Simulation summary

| compound | symmetry | system | functional | bulk elastic modulus [GPa] | experiment |
|---|---|---|---|---|---|
| B2 LiTl | - | - | r²SCAN | 32 | - |
| W2RuRhB2 | Amm2 | - | r²SCAN | 320 | - |
| Hf3Co2RuSn3 | P-62m | - | r²SCAN | 151 | - |
| Sm₃TiBi₅ | P6₃/mcm | - | r2SCAN+rVV10 | 66 | - |
| SiN₂ | Pa3̄ | - | PBE | 321 | bulk modulus = 354 GPa |
| UOs | Pmma | - | r²SCAN | 220 | - |
| Li5NBr2 | Immm | - | r²SCAN | 28 | - |
| CsTl₃Te₄ | P4/mcc | treated as non-magnetic | r2SCAN+rVV10 | 22 | - |
| LiBC | P63/mmc | - | PBE | 153 | - |
| Ba₁₀Tb₆O₁₅I₈ | P2/m | - | r2SCAN+rVV10 | 26 | - |
| Ag₃Tl₃P₂ | R3̄m | - | r2SCAN+rVV10 | 41 | - |
| V₂OSe₂ | I4/mmm | - | r2SCAN+rVV10 | 49 | - |
| LiMgAs | F4̄3m | - | r²SCAN | 51 | - |
| LiMn2F6 | Pc | - | r2SCAN+U | 69 | - |
| BaTbCuO₂(BO₃) | P4bm | - | r²SCAN | 121 | - |
| double perovskite Ba₂NiMoO₆ | - | - | r2SCAN+U | 144 | - |